First-principles data

Task: estimate the LDA result for Ta6AgAl (space group Pm-3) (+1.5% biaxial strain in the (001) plane).
Answer: density of states N(E) averaged over approximately EF ± 0.2 eV 1.406 states/eV per atom, total energy per atom referenced to zero strain 8.802 meV/atom and average in-plane stress (σxx + σyy)/2 (tensile > 0) 5.634 GPa

Q: What does PET-OMAD-S (machine-learned potential) give for HfO₄Zr (space group Pc) (biaxially strained by -1.6% in the (001) plane)?
A: The lowest optical phonon frequency at Γ (imaginary shown as negative) is 125.1 cm-1.

Q: What does r2SCAN+rVV10 give for TaZrTe4 (space group P2/m)?
A: The density ρ is 7.522 g/cm^3, the mean nearest-neighbour (NN) spacing is 2.824 Å, the lattice constant a is 6.635 Å, the b lattice parameter is 3.824 Å, the lattice parameter c is 6.808 Å and the conventional-cell β is 90.07 °.

Task: estimate the HSE06@PBE result for CaHfO₆PbSr (space group F4̄3m).
Answer: computed band-gap energy 4.32 eV

Q: What does r2SCAN give for η-AuSn₄ (space group Ccce) (biaxially strained by -3.6% in the (100) plane)?
A: The computed band-gap energy is 0.00 eV.

Task: estimate the PBE+D3(BJ) result for MoS₄W (space group R3m) (biaxially strained by -2.4% in the (0001) plane).
Answer: hole effective mass mh* harmonically averaged over directions 0.794 m0, total energy per atom referenced to zero strain 19.29 meV/atom and average in-plane stress (σxx + σyy)/2 (tensile > 0) -7.606 GPa

Experiment gives In2O3 (R-3c) a volume of 12.61 Å³/atom (diffraction).
Task: estimate the r2SCAN+D4 result for In2O3 (space group P-3m1).
Answer: average volume per atom 12.2 A^3/atom

Q: What does MACE-MPA-0 (machine-learned potential) give for Co₆MoTi (space group P6̄m2) (biaxially strained by -1.2% in the (0001) plane)?
A: The total energy per atom referenced to zero strain is 4.346 meV/atom and the average in-plane stress (σxx + σyy)/2 (tensile > 0) is -5.045 GPa.

Task: estimate the CHGNet 0.3.0 (machine-learned potential) result for CaZn₅ (space group P6/mmm).
Answer: elastic constant C44 15.53 GPa, ν_VRH 0.372, longitudinal sound speed in the polycrystalline material 3.852 km s⁻¹, isotropic aggregate VS 1.740 km s⁻¹ and Debye temperature derived from elastic moduli 223.4 K

Q: What does LDA give for fluorite-type NiSi₂ ((110) biaxial strain, ε∥ = -2.4%, ε⊥ = 0)?
A: The computed band-gap energy is 0.00 eV.

Task: estimate the LDA result for C₄Ge₄Si₅Sn₃ (space group P3m1) (at 10 gigapascals).
Answer: computed band-gap energy 0.00 eV

In experiments on unstrained Bi2ClO4Y (P4/mmm), the band gap is 2.5 eV (powder, diffuse reflectance).
Task: estimate the HSE06@PBE result for Bi₂ClO₄Y (space group P4/mmm) (uniaxial strain ε = +1.5% along [001]).
Answer: computed band-gap energy 2.50 eV

Task: estimate the PBE+rVV10L result for 1T-Se₂Ti (space group P3̄m1).
Answer: density of states N(E) averaged over approximately EF ± 0.2 eV 0.310 states/eV per atom and Fermi velocity averaged over the Fermi surface 3.838 10⁵ m/s

Q: What does LDA (VWN) give for a nanosheet of Br₂Mn (isotropic in-plane strain of +0.5%)?
A: The computed band-gap energy is 1.30 eV.

Q: What does PBE give for LiSi2 (space group P-3m1)?
A: The density of states N(E) averaged over approximately EF ± 0.2 eV is 0.393 states/eV per atom, the Fermi velocity averaged over the Fermi surface is 5.536 10⁵ m/s, the direction-averaged Drude plasma frequency is 4.739 eV, the bare in-plane plasma frequency ωp,ab is 4.769 eV, the Drude plasma energy ħω_p along the c axis is 4.678 eV and the direction-averaged ρλ is 15.28 10⁻¹⁶ Ω m².

In experiments on unstrained Mn2O7V2 (beta, monoclinic thortveitite-like, C2/m), the band gap is 1.75 eV (powder, UV-vis diffuse reflectance).
Q: What does PBE+U give for beta-Mn₂O₇V₂ (biaxially strained by +2% in the (100) plane)?
A: The computed band-gap energy is 1.30 eV.

Task: estimate the PBE+U result for K₂LiSb (space group Cmcm).
Answer: lowest optical phonon frequency at Γ (imaginary shown as negative) 57.41 cm-1

Task: estimate the optB88-vdW result for Ba₃Si (space group P6₃/mcm).
Answer: density of states N(E) averaged over approximately EF ± 0.2 eV 1.501 states/eV per atom

Task: estimate the PBEsol result for Ag₂NbO₆Ta (space group R3).
Answer: CBM effective mass 0.83 m0

Q: What does SevenNet-l3i5 (machine-learned potential) give for Ge₁₃Sn (space group Cm)?
A: The incompressibility is 57 GPa.

Task: estimate the PBE0@PBE result for a nanosheet of In₂SSe (uniaxial ΔL/L0 = +1% along the in-plane direction orthogonal to a shortest lattice vector).
Answer: ionization potential (IP) 6.97 eV

Q: What does MACE-MPA-0 (machine-learned potential) give for HfN₆Ru₂Zr₃ (space group P3̄m1)?
A: The incompressibility is 235 GPa.

Q: What does PBE give for HfTi2N3 (space group I4/mmm)?
A: The density of states N(E) averaged over approximately EF ± 0.2 eV is 0.364 states/eV per atom.

Task: estimate the PBE result for Ba₂O₆TiZr (space group P4/mmm) (+1.6% strain along [001], no Poisson relaxation).
Answer: total energy per atom referenced to zero strain 2.871 meV/atom and stress along the uniaxial loading direction (positive for tension) 4.138 GPa